Task: estimate the HSE result for tetragonal Na$_5$PS (P4/mmm).
Answer: calculated smallest direct gap 1.503 eV

Q: What does r²SCAN+D4 give for hexagonal CaZn$_2$O$_3$ (P6$_3$mc)?
A: The calculated VBM–CBM gap is 1.74 eV.

Task: estimate the GGA-PBEsol result for tetragonal MnFe$_2$Ru (I4/mmm).
Answer: incompressibility 319 GPa

Q: What does r²SCAN give for MgZn3SSe3 (Pmm2)?
A: The lowest zone-center optical phonon frequency (negative if imaginary) is 60.34 cm-1, the direction-averaged optical dielectric constant is 5.567 and the orientationally averaged refractive index in the long-wavelength limit is 2.360.

Task: estimate the r²SCAN result for GeTi3O8 (P2/m) (remark: without LO-TO splitting).
Answer: maximum zone-center phonon frequency (no LO-TO splitting) 825 cm-1

Task: estimate the HSEsol result for fluorite-type PtSn2 (Fm-3m).
Answer: mean atomic volume 21.9 Å^3/atom
In experiments on PtSn2 (Fm-3m), the volume is 22.25 Å³/atom (diffraction).

Q: What does r²SCAN give for CaAu2Se2 (P-3m1) (on the lattice of CaAg2Se2) (remark: without LO-TO splitting)?
A: The maximum zone-center phonon frequency (no LO-TO splitting) is 174 cm-1.

Task: estimate the optPBE-vdW result for HfCo2Cu (P4/mmm).
Answer: density of electronic states g(E) within roughly 0.2 eV on either side of the Fermi level 0.885 states/eV per atom, ⟨v$_F$⟩ 1.975 10⁵ m/s, spin polarisation of the electronic states near the Fermi level -74.62 %, VRH shear modulus G 81.13 GPa, Young's modulus (Voigt–Reuss–Hill average) 210.1 GPa and elastic tensor component C$_{11}$ 245.9 GPa